{"compound": "Mo2SSe2Te", "space_group": "No. 11", "system": "+2.4% (001) biaxial strain", "method": "PW91", "calculated band gap [eV]": 0.52}
{"compound": "TiZrSiGe", "space_group": "No. 47", "system": "+2% [001] uniaxial strain", "method": "DFT (PBEsol)", "volume [Å³/atom]": 16.6}
{"compound": "Si4C", "space_group": "No. 74", "method": "PW91", "density of states within about 0.2 eV of the Fermi level [states/eV per atom]": 0.133}
{"compound": "SnP", "space_group": "No. 225", "system": "cell parameters taken from SnAs", "method": "DFT (PBEsol)", "mean distance to the nearest neighbour [Å]": 2.858, "mean distance from the P site to its 6 nearest neighbours [Å]": 2.858}
{"compound": "MoNb7N8", "space_group": "No. 25", "method": "DFT (r2SCAN)", "longest distance from N to its first shell of neighbours [Å]": 2.233}
{"compound": "Fe4ScY", "space_group": "No. 216", "system": "-1.5% (001) biaxial strain", "method": "DFT (r2SCAN)", "calculated band gap [eV]": 0.00}
{"compound": "NiCoMn2", "space_group": "No. 47", "method": "DFT (PBE)", "calculated band gap [eV]": 0.00}
{"compound": "NiPdTi2Si4", "space_group": "No. 6", "method": "DFT (PBE)", "density of states within about 0.2 eV of the Fermi level [states/eV per atom]": 0.449}
{"compound": "VTaO5", "space_group": "No. 11", "method": "MACE-MPA-0 (machine-learned potential)", "volume [Å³/atom]": 13.4, "experiment": "VTaO5 (Pnma): volume 16.19 Å³/atom (diffraction)"}
{"compound": "ordered GaTe0.5S0.5", "space_group": "No. 166", "system": "-0.5% (10-10) biaxial strain", "method": "DFT (r2SCAN)", "density of states within about 0.2 eV of the Fermi level [states/eV per atom]": 0.419, "mean Fermi velocity [10⁵ m/s]": 8.430, "energy relative to the unstrained cell [meV/atom]": 0.374, "mean in-plane stress, positive in tension [GPa]": -0.475}
{"compound": "FeRuS4", "space_group": "No. 10", "system": "(010) biaxial strain, ε∥ = +1.5%, ε⊥ = 0", "method": "DFT (PBEsol)", "remark": "doubtful", "static dielectric constant": 25.8}
{"compound": "WTiO5", "space_group": "No. 107", "method": "DFT (PBEsol)", "volume [Å³/atom]": 17.3}
{"compound": "HfTiC", "space_group": "R3m", "system": "+1.5% biaxial strain in the (10-10) plane, other dimensions held", "method": "DFT (PBE)", "density of states within about 0.2 eV of the Fermi level [states/eV per atom]": 0.639, "mean Fermi velocity [10⁵ m/s]": 3.056, "energy relative to the unstrained cell [meV/atom]": 6.757, "mean in-plane stress, positive in tension [GPa]": 4.568}
{"compound": "Al6Ni5Co", "space_group": "No. 10", "system": "-2.4% (001) biaxial strain", "method": "EAM (force field)", "volume [Å³/atom]": 11.1}
{"compound": "PtSSe", "space_group": "No. 12", "system": "+1.5% (010) biaxial strain", "method": "PBE+D3(BJ)", "energy relative to the unstrained cell [meV/atom]": 3.329, "mean in-plane stress, positive in tension [GPa]": 1.907}
{"compound": "rock-salt PbSe", "system": "relaxed from Pnma", "method": "rev-vdW-DF2", "energy relative to the rocksalt structure [meV/atom]": 2.45}
{"compound": "Pb3SiGe4", "space_group": "No. 215", "method": "DFT (LDA)", "formation energy [eV/atom]": 0.25}
{"compound": "NiCoSi4", "space_group": "No. 12", "system": "-1.6% (001) biaxial strain", "method": "SevenNet-l3i5 (machine-learned potential)", "energy relative to the unstrained cell [meV/atom]": 3.009, "mean in-plane stress, positive in tension [GPa]": -2.285}
{"compound": "ordered WTe0.75S1.25", "system": "ultrathin sheet, under an in-plane biaxial strain of +1.5%", "method": "DFT (PBEsol)", "remark": "doubtful", "work function [eV]": 5.19}
{"compound": "VGaC2", "space_group": "No. 156", "system": "+3.6% (0001) biaxial strain", "method": "DFT (PBEsol)", "remark": "doubtful", "shortest distance from Ga to its first shell of neighbours [Å]": 2.037, "longest distance from Ga to its first shell of neighbours [Å]": 2.161, "strain normal to the (0001) plane [%]": -4.415}
{"compound": "GaLiTe2", "space_group": "No. 160", "method": "rev-vdW-DF2", "density of states within about 0.2 eV of the Fermi level [states/eV per atom]": 0.444, "mean Fermi velocity [10⁵ m/s]": 5.731}
{"compound": "TlGaZr2O6", "space_group": "Amm2", "method": "SevenNet-0 (machine-learned potential)", "remark": "without LO-TO splitting", "highest zone-center phonon frequency [cm-1]": 840}
{"compound": "Ru2LaKO6", "space_group": "No. 38", "system": "+1.2% (001) biaxial strain", "method": "MACE-MPA-0 (machine-learned potential)", "energy relative to the unstrained cell [meV/atom]": 2.870, "mean in-plane stress, positive in tension [GPa]": 3.032}
{"compound": "SnGe", "space_group": "P2/c", "method": "LAK", "remark": "doubtful: it includes the strain energy of another functional's geometry", "formation energy [eV/atom]": 0.49}